optPBE-vdW run on Mg2Zr2Sc [I4/mmm] finished: atomic volume = 23 Å3/atom
HSE06+D3(BJ) run on Pt₂V₂S₆TeSe [No. 1], opposite spins on successive (001) layers finished: atomic volume = 18 Å3/atom
PET-OMat-S (machine-learned potential) run on WCs₂F₅ [No. 123] finished: atomic volume = 25 Å3/atom
GGA-PBEsol run on GaAlIn₂S₄ [No. 5], C2 atomic arrangement with 33% mixed pairs finished: atomic volume = 23 Å3/atom
GGA-PBEsol run on FeCaSi₂ [No. 63], external pressure of 5 GPa finished: atomic volume = 16 Å3/atom
SevenNet-l3i5 (machine-learned potential) run on ZrHf₂GeO₈ [No. 65] finished: atomic volume = 12 Å3/atom
GGA-PBEsol run on CoFeY₂Ge₄ [No. 5], +1.5% equibiaxial strain in (001) finished: atomic volume = 18 Å3/atom
r²SCAN run on HfTi₃C₄ [No. 65], -1% equibiaxial strain in (001) finished: atomic volume = 11 Å3/atom
r²SCAN run on Ta₂ScLuO₈ [No. 3], -0.75% equibiaxial strain in (100) finished: atomic volume = 12 Å3/atom
LAK run on SnNiLuLi [No. 216] finished: atomic volume = 17 Å3/atom
GGA-PBEsol run on Hg₃MgSe₄ [No. 38] finished: atomic volume = 28 Å3/atom
LDA run on C₈H₆Se₂ [No. 14], external pressure of 3 GPa finished: atomic volume = 10 Å3/atom
PET-OMat-S (machine-learned potential) run on SnSeO₅ [No. 15] finished: atomic volume = 15 Å3/atom
r²SCAN run on Co4Ga [I4/m], spins alternating (001) planes (remark: doubtful: it relaxed to a cell whose proportions differ from the given one's by over 8%) finished: atomic volume = 11 Å3/atom
GGA-PBEsol run on WSb₄ [No. 15] finished: atomic volume = 26 Å3/atom
MACE-MPA-0 (machine-learned potential) run on double perovskite TaLaCa₂O₆ finished: atomic volume = 14 Å3/atom
r²SCAN run on CoPt5Zn4 [P4/mmm] finished: atomic volume = 14 Å3/atom
PET-MAD-S 1.6 (machine-learned potential) run on TiSiP [No. 129], +0.5% axial strain in the [110] direction finished: atomic volume = 15 Å3/atom
PET-OMat-S (machine-learned potential) run on CuAsTe [No. 60] finished: atomic volume = 25 Å3/atom
MACE-MPA-0 (machine-learned potential) run on Zr₂LaNaO₆ [No. 123] finished: atomic volume = 14 Å3/atom
SCAN run on tetragonal WCaO₄ finished: atomic volume = 13 Å3/atom; vs observed: volume = 13.04 Å³/atom (298 K, diffraction)
PET-OMat-S (machine-learned potential) run on Ni₂Co₃Mn₃ [No. 71], +3% equibiaxial strain in (100) finished: atomic volume = 12 Å3/atom
HSE run on Ga4AsSb3 [I-42m] finished: atomic volume = 27 Å3/atom
HSE run on Ag₇Rh [No. 225] finished: atomic volume = 17 Å3/atom